DFT results

* BiIn₂Se (C2/m): PET-MAD-S 1.6 (machine-learned potential) volume 27.9 Å³/atom
* NiCu₃Pd₄Mn (Fmm2): r2SCAN volume 13.3 Å³/atom
* PtI₂Br (C2/c): PET-OMat-S+D3(BJ) (machine-learned potential) volume 30.7 Å³/atom
* Al₂Ga₂Ba₂Se₅S₃ (P1): PBEsol volume 26.9 Å³/atom
* NbAgSeS₂ (Cmc2₁): PET-OMAD-S (machine-learned potential) volume 18.5 Å³/atom
* Al₂Co₃Ta (P4/mmm): MACE-MPA-0 (machine-learned potential) volume 12.5 Å³/atom
* BiIrTe (P2₁3): PBEsol volume 23.1 Å³/atom
* Ba2Mg4AgAuSi2 (Amm2): PBEsol volume 24.2 Å³/atom
* Cs2TcBr6 (Fm-3m): PBEsol volume 32.0 Å³/atom
* MgI₂ (P3m1): HSE06+D3 volume 35.3 Å³/atom; vs lab value: MgI2 (P-3m1): volume 34.18 Å³/atom (150 K, diffraction)
* Pt₃TeS₄Se (R3): HSE06+D3 volume 19.8 Å³/atom
* Sr₂NH (R-3m): PBEsol+D3 volume 18.8 Å³/atom
* AuCu₂Mg₄Ge (C2/m): PET-OMat-S (machine-learned potential) volume 16.9 Å³/atom
* GaY₃Se₆ (Cmc2₁): r2SCAN volume 26.2 Å³/atom
* NbTiSe (P4/nmm): LDA volume 17.3 Å³/atom
* Bi₃Mg₂Sr₄P (Cm): r2SCAN volume 33.8 Å³/atom
* TiV3 (Cmcm): MEAM (force field) (remark: doubtful: it relaxed to a cell whose proportions differ from the given one's by over 8%) volume 14.9 Å³/atom
* Pd₃MoHf₄ (P4/mmm): PET-OMAD-S (machine-learned potential) volume 17.8 Å³/atom
* ordered Mg₀.₇₅Zn₀.₂₅O (Imm2): rigid-ion Morse (force field) volume 11.2 Å³/atom
* NbTaSc₂O₈ (Cm): SevenNet-l3i5+D3(BJ) (machine-learned potential) volume 13.9 Å³/atom
* CaY2HfP4 (P2/m): GAM volume 21.5 Å³/atom
* HfZrAsP (R3m): r2SCAN volume 19.1 Å³/atom
* LiNbO3-type ZnGeO3 (R3c): MACE-MPA-0 (machine-learned potential) volume 9.9 Å³/atom
* YRhGa (Pnma): PET-OMAD-S (machine-learned potential) volume 18.3 Å³/atom
* AlAg₇ (I4/mmm): PET-OMat-S (machine-learned potential) volume 17.5 Å³/atom
* GaAlIn₈P₆Sb₄ (C2): PET-MAD-S 1.6 (machine-learned potential) volume 28.0 Å³/atom
* CrMoAsP₃ (Cm): PET-OMat-S (machine-learned potential) volume 14.4 Å³/atom
* Cu₃GaOs₄La₂C₂ (I4mm): PET-MAD-S 1.6 (machine-learned potential) volume 15.6 Å³/atom
* Pd₂Co₂Fe (P-1): PET-OMat-S (machine-learned potential) volume 13.0 Å³/atom
* AuV₄C₂S (P-6m2): PBEsol volume 11.5 Å³/atom
* RhCo₅Mo₂ (Amm2): MACE-MPA-0 (machine-learned potential) volume 12.1 Å³/atom
* K2SeSO8 (P1): r2SCAN volume 16.0 Å³/atom